- Ba2YNbO6 (space group Fm-3m): revPBE V/N 16 Å³/atom; vs experimental value: volume 14.99 Å³/atom (diffraction)
- LiBiO3 (space group R-3c), at 2.5 GPa: SevenNet-l3i5 (machine-learned potential) V/N 12 Å³/atom
- Mn2AlB2 MAB phase (space group Cmmm): PBEsol V/N 9 Å³/atom; vs experimental value: volume 9.35 Å³/atom (diffraction)
- Zr2GeSiO8 (space group I-4), (100)-plane biaxial strain: +1%: rigid-ion Morse (force field) V/N 10 Å³/atom
- PtAgCuTa (space group Pmmm): EAM (force field) V/N 16 Å³/atom
- Sr2LaTaAs4 (space group C2/m): MACE-MPA-0 (machine-learned potential) V/N 27 Å³/atom
- PbHg3Se2Te2 (space group Pm): SevenNet-l3i5 (machine-learned potential) V/N 36 Å³/atom
- LiBiO2 (space group R-3m): PBE V/N 14 Å³/atom; vs experimental value: LiBiO2 (Ibam): volume 14.51 Å³/atom (diffraction)
- Ge7C (space group Pmn21): PET-OMAD-S (machine-learned potential) V/N 20 Å³/atom
- AgCd2OH3 (space group P4/mmm): PBEsol V/N 13 Å³/atom
- Ta4WTiC6 (space group C2/m): vdW-DF-cx V/N 11 Å³/atom
- 312 MAX phase Ti3C2Ge: r²SCAN V/N 12 Å³/atom